DFT results

A sheet of RuFeBr6 (-0.8% biaxial strain in its plane) was studied in DFT-HSE06 (remark: doubtful), where its computed VBM–CBM gap equals 0.00 eV.
Within DFT-PBE, Na₆O₂BrI (space group P4/mmm, tetragonal) (+1% biaxial strain parallel to (100)) is found to have an average electron effective mass of 0.29 m₀.
ordered ZnTe₀.₅S₀.₅ (space group P4̄m2, tetragonal) was studied in PET-OMAD-S (machine-learned potential) (remark: without LO-TO splitting), where its top zone-centre optical mode equals 266 cm⁻¹.
CaCuOTe (space group Pmmm, orthorhombic) was studied in PBE+D4, where its ΔH_f equals -0.68 eV atom⁻¹.
Within DFT-PBE, CuPt-ordered GaP₀.₅As₀.₅ (space group R3m, rhombohedral) (-2% [112̄0] uniaxial strain) is found to have a c-axis lattice parameter of 19.55 Å, a crystal density of 4.632 g/cc, a mean nearest-neighbour distance of 2.402 Å, a minimum distance from As to its nearest neighbors of 2.439 Å, a largest As–ligand distance in the first coordination shell of 2.483 Å and a strain averaged over the two transverse directions of 0.426 %.
SrV₂F₈ (space group C2/m, monoclinic) was studied in DFT-r2SCAN, where its magnetic moment equals 0.36 μ_B/atom.
Within DFT-PBE, N-phase NaNbO₃ is found to have a computed lowest direct bandgap of 2.708 eV. When NaNbO3 (Pbcm) is measured, the smallest direct gap is 4.45 eV (295 K, spectroscopic ellipsometry).
Within DFT-PBE, PtNiGeSi (space group P2₁/m, monoclinic) (remark: doubtful: it includes the strain energy of another functional's geometry) is found to have a ΔH_f of -0.48 eV atom⁻¹.
Within rev-vdW-DF2, GeSi₄C₄Sn (space group P3m1, trigonal) (at p = 6 GPa) is found to have a V/N of 12.7 Å^3/atom.
Within RPBE, ScVC2 (space group R-3m) (remark: doubtful: it includes the strain energy of another functional's geometry) is found to have a ΔH_f of -0.52 eV atom⁻¹.
ordered Sn₀.₅Ge₀.₅O₂ (space group Cc, monoclinic) was studied in MACE-MPA-0 (machine-learned potential), where its ΔH_f equals -1.62 eV atom⁻¹.
In₂GaAl₃N₆ (space group Cm, monoclinic) (-2.4% biaxial strain parallel to (001)) was studied in PBE0@PBE, where its computed lowest direct bandgap equals 3.389 eV.
Within PBEsol+U, ordered Mg₀.₅Zn₀.₅O (space group Pmn2₁, orthorhombic) is found to have a bulk modulus K of 135 GPa.
La₄MgOS₆ (space group P6₃mc, hexagonal) (+1% [0001] uniaxial strain) was studied in PBE0, where its computed lowest direct bandgap equals 4.671 eV.
ordered Ga₀.₅Al₀.₅N (space group Pmc2₁, orthorhombic) was studied in DFT-PBEsol, where its cell length a equals 3.149 Å, its lattice parameter b equals 5.442 Å, its c-axis lattice parameter equals 5.097 Å, its crystal density equals 4.743 g/cc, its mean nearest-neighbour distance equals 1.905 Å and its minimum distance from Ga to its nearest neighbors equals 1.944 Å.
GeHfO4 (space group P312) was studied in LAK (remark: doubtful), where its hole conductivity effective mass (directional harmonic mean) equals 2.856 m₀.
Within PET-MAD-S 1.6 (machine-learned potential), ordered Al₀.₁₂₅Ga₀.₈₇₅P (space group P6̄m2, hexagonal) (remark: doubtful: it includes the strain energy of another functional's geometry) is found to have a ΔH_f of -0.03 eV atom⁻¹.
Within DFT-PBEsol, PdNiZn₂ (space group P4/mmm, tetragonal) (+1.6% strain along [110], no Poisson relaxation) is found to have a DOS within ~0.2 eV of E_F of 0.416 states/eV per atom and an average electron speed at the Fermi level of 5.776 10⁵ m/s.
LaSb2 (space group Cmce) (+2.4% biaxial strain in the (001) plane) was studied in LAK (remark: doubtful), where its DOS within ~0.4 eV of E_F equals 0.392 states/eV per atom.
Within MACE-MPA-0 (machine-learned potential), Hf₂PtNiSn₂ (space group R3m, rhombohedral) is found to have a bulk modulus K of 138 GPa.
A two-dimensional (2D) nanosheet of MoS₂ (-0.5% equibiaxial in-plane strain) was studied in r2SCAN+rVV10, where its electron work function equals 5.90 eV.
Within DFT-r2SCAN, Ta₄WN₅ (space group P6̄m2, hexagonal) (+2% [0001] uniaxial strain) is found to have a strain averaged over the two transverse directions of -0.448 %.
Within DFT-PBEsol, Pb₄AlRuTa₂O₁₂ (space group I4/mmm, tetragonal) is found to have a V/N of 12.4 Å^3/atom.
Within DFT-PBEsol, SnHfO₄ (space group I4₁/a, tetragonal) is found to have an average electron effective mass of 0.38 m₀.
CaSi (space group Fm3̄m, cubic) was studied in revPBE (remark: doubtful: it includes the strain energy of another functional's geometry), where its E − E(Cmcm) equals 746.3 meV atom⁻¹.
YScGaN₃ (space group Cm, monoclinic) was studied in DFT-PBEsol, where its hole conductivity effective mass (directional harmonic mean) equals 0.358 m₀.
Within r2SCAN+D3(BJ), In₃N₂P (space group P3m1, trigonal) (remark: doubtful: it includes the strain energy of another functional's geometry) is found to have a ΔH_f of -0.07 eV atom⁻¹.
CaSb₂ (space group P2₁/m, monoclinic) was studied in DFT-PBEsol, where its crystal density equals 5.785 g/cc, its mean nearest-neighbour distance equals 3.099 Å, its cell length a equals 4.579 Å, its lattice parameter b equals 4.268 Å, its c-axis lattice parameter equals 8.636 Å and its ∠(a, c) of the conventional cell equals 105.3 deg. Experimentally, it has a = 4.741, b = 4.182, c = 9.073 Å (monoclinic CaSb2 type, powder XRD, on the paper's own axes).
ordered In₀.₇₅Al₀.₂₅N (space group Pm, monoclinic) was studied in rev-vdW-DF2, where its hole conductivity effective mass (directional harmonic mean) equals 0.171 m₀.
CoPtNi (space group Imm2, orthorhombic) (+2% (001) biaxial strain, out-of-plane dimension fixed) was studied in MACE-MPA-0 (machine-learned potential), where its energy relative to the unstrained structure equals 15.46 meV atom⁻¹ and its average in-plane stress (σ_xx + σ_yy)/2 (tensile > 0) equals 9.194 GPa.
Within DFT-r2SCAN, Hf₂WMo₃N₆ (space group P3m1, trigonal) (at p = 6 GPa) is found to have a cell length a of 2.905 Å, a c-axis lattice parameter of 17.11 Å, a crystal density of 12.12 g/cc, a mean nearest-neighbour distance of 2.192 Å, a minimum distance from W to its nearest neighbors of 2.180 Å and a largest W–ligand distance in the first coordination shell of 2.191 Å.
ZnSnO₃ (space group R32, rhombohedral) was studied in PBE0@PBE, where its computed VBM–CBM gap equals 3.74 eV. When ZnSnO3 (R-3) is measured, the band gap is 3.7 eV (powder, optical absorption).